4H-Ag, +1.5% uniaxial deformation along [1-100] / PBE / N(E) within ~0.2 eV of EF: 0.272 states/eV per atom / ⟨vF⟩: 13.56 10⁵ m/s
Rh6GeSi (No. 123) / PBE / atomic volume: 14 Å³ per atom
Sr3GeSe4 (No. 221) / r2SCAN / atomic volume: 29 Å³ per atom
L12 TiPd3 (Pm-3m) / PBEsol / formation enthalpy: -0.7 eV/atom [lab value: TiPd3 (P63/mmc): formation enthalpy = -0.674 eV per atom]
TiTaN2 (No. 187) / LDA / unit cell dimension a: 2.920 Å / c-axis length: 5.278 Å / ρ_calc: 10.94 g/cm³ / mean nearest-neighbour (NN) spacing: 2.134 Å / minimum first-shell distance around Ta: 2.154 Å / largest Ta–ligand distance in the first coordination shell: 2.154 Å
La2RuScO6 (No. 225) / LDA / formation enthalpy: -3.1 eV/atom
BeTeO4 (No. 82) / HSE06@PBE / computed direct band gap: 4.937 eV
MnCoSb6 (No. 12) / r2SCAN / net magnetization: 0.3 μ_B/atom
MgSe (No. 160) / PET-OMat-S (machine-learned potential) / total energy with respect to the P63mc structure: -0.88 meV/atom
WS2 (No. 194), -1.5% uniaxial deformation along [1-100] / PET-OMat-S+D3(BJ) (machine-learned potential) / elastic strain energy: 2.839 meV/atom / σ (uniaxial, tension positive): -3.450 GPa
Sn6MgZnO8, sheet, biaxial in-plane strain ε = +2% / HSE06 (remark: doubtful) / EA: 1.9 eV
TaN (No. 109), (001) in-plane biaxial strain of +1% / PBEsol / hole conductivity effective mass (directional harmonic mean): 0.182 m_0 / elastic strain energy: 5.592 meV/atom / ⟨σ∥⟩ (tension positive): 8.356 GPa
zinc-blende ZnSe (F-43m) / PBEsol / computed VBM–CBM gap: 1.2 eV [lab value: band gap = 2.7 eV (bulk)]
ZrTi3O8 (No. 115), +1.5% uniaxial deformation along [110] / PET-OMat-S (machine-learned potential) / elastic strain energy: 1.248 meV/atom / σ (uniaxial, tension positive): 2.159 GPa
Ga4AsP3 (No. 215) / PBE+D4 / computed direct band gap: 1.253 eV
MgZrTa2O8 (No. 8), (001) in-plane biaxial strain of +3% / PBE / conduction-band effective mass: 1.58 m_0